TaNbIr in Fmmm; SevenNet-l3i5 (machine-learned potential); frequency of the lowest Γ-point optical mode (negative values denote imaginary frequencies): 57.47 cm⁻¹
OsS2Br12 in C2/m, at 0.5 GPa; r2SCAN+rVV10; longest S bond length in the first coordination shell: 2.273 angstrom; dilatation ΔV/V: -3.811 %
KLiMnO2 in C2/m, spins alternating (010) planes; HISS; volume per atom: 13 A^3/atom
indium antimonide; PET-OMat-S (machine-learned potential); isotropic shear modulus μ (Hill approximation): 16.38 GPa; Young's modulus (Voigt–Reuss–Hill average): 42.90 GPa; elastic stiffness coefficient c11: 50.09 GPa; elastic stiffness coefficient c12: 31.17 GPa; elastic stiffness coefficient c44: 23.66 GPa; ν_VRH: 0.309 [measured: shear modulus = 22.1 GPa (isotropic average of measured elastic constants), Young's modulus = 61.9 GPa (zincblende, isotropic polycrystal average), C11 = 67 GPa (single crystal, 298 K), C12 = 36.6 GPa (single crystal), C44 = 30.2 GPa (cubic ZnS structure), Poisson's ratio = 0.27 (sphalerite)]
CsNpCuS3 in Cmcm, +3% uniaxial strain along [010]; PBEsol; density of states within about 0.4 eV of the Fermi energy: 0.996 states/eV per atom; spin polarization near the Fermi level: 99.99 %; max. atomic spin moment ms: 2.922 μB; strain energy: 2.749 meV/atom; axial stress under uniaxial loading (tensile positive): 1.203 GPa
Re3Se2Te4 in P-6m2; HSE06; calculated electronic band gap: 0.0 eV
AuAg6 in R-3m, at 2.5 GPa; OFR2; volume per atom: 17 A^3/atom
IrAsF6 in R-3; HSE06; calculated direct band gap: 3.642 eV; harmonic mean of the directional hole effective masses: 2.857 mₑ
VTaSiC3 in P3m1, -1% uniaxial strain along [1-100]; HSE06; calculated electronic band gap: 0.0 eV
zinc selenide in R-3m; HSE06+D3; calculated direct band gap: 2.822 eV; harmonic mean of the directional hole effective masses: 0.617 mₑ [measured: ZnSe (F-43m): band gap = 2.7 eV (p-type); ZnSe (zincblende, F-43m): hole mass = 0.6 m_e]
Si2Ge3C in Cm; r2SCAN; E_form: 0.2 eV per atom
As4S3Te3, isolated sheet, +3% biaxial strain in its plane; MACE-MPA-0 (machine-learned potential); strain energy: 5.814 meV/atom; average in-plane stress (tensile positive): 1.034 N/m
In2SeS in P-6m2, +2% biaxial strain in the (0001) plane; LDA; strain energy: 5.088 meV/atom; mean in-plane stress σ∥ (positive = tensile): 1.712 GPa
Co5Cu in P2/m, +1.5% biaxial strain in the (010) plane; PET-OMat-S (machine-learned potential); volume per atom: 11 A^3/atom
cadmium metastannate in R-3, on the lattice of MgSnO3; HSE06; calculated electronic band gap: 3.6 eV [measured: unstrained CdSnO3 (ilmenite, R-3): band gap = 3.07 eV]
W3CrO12 in Cm; LDA; average electron effective mass: 0.46 mₑ
carbon disulfide in P4_2/mnm; rev-vdW-DF2 (remark: doubtful); average electron effective mass: 1.11 mₑ
Pb4O2TeSe in Amm2; PBEsol; optical transition energy (median): 2.528 eV
CuAu3Ag2In4Sn2 in Fmm2; PBEsol; volume per atom: 22 A^3/atom
V3SnO8 in P2; rMS-RPBEl (remark: doubtful: it includes the strain energy of another functional's geometry); E_form: -2.0 eV per atom
BaSn2Te3 in P-3m1, +2.4% uniaxial strain along [0001]; PET-OMat-S (machine-learned potential); strain energy: 2.217 meV/atom; axial stress under uniaxial loading (tensile positive): 0.806 GPa
C18H10Cl2N2O4 in P2_1/c; r2SCAN+D3(BJ) (remark: doubtful: two programs disagree under rVV10); lattice parameter b: 3.753 angstrom
Cd5MgTe5S in Cm; PET-OMat-S+D3(BJ) (machine-learned potential); frequency of the lowest Γ-point optical mode (negative values denote imaginary frequencies): 30.76 cm⁻¹
Cr2RhPt in Cmmm, on the lattice of V2RhPt; r2SCAN; bulk elastic modulus: 177 GPa
ZrMo2Se8 in P-3m1; r2SCAN+D3(BJ); average electron effective mass: 0.72 mₑ
potassium tetrachloroplumbate(II) in C2/m; r2SCAN; E_form: -1.8 eV per atom
La2Fe4RhB4 in Fmmm; AM05; magnetic moment per atom: 0.2 μB/atom
MnCu2Ga in Fm-3m, started as Fm-3m; r2SCAN-L; E_form: -0.1 eV per atom
monoclinic copper germanium sulfide; HLE16; calculated electronic band gap: 0.8 eV [measured: band gap = 1.59 eV (exciton photoluminescence)]
PdIn3Bi3 in I4mm; HSE06; volume per atom: 27 A^3/atom
In2S2Se in I4_1md; PBEsol (remark: doubtful); harmonic mean of the directional hole effective masses: 0.724 mₑ
Mn3Si in Pm-3n, at 8 GPa; LDA; density of states within about 0.2 eV of the Fermi energy: 1.489 states/eV per atom; spin polarization near the Fermi level: 21.87 %; max. atomic spin moment ms: 0.349 μB [measured: Mn3Si (Heusler type, Fm-3m) at ambient pressure: ordered moment = 0.2 μB (for Mn, Mn II site, approximate)]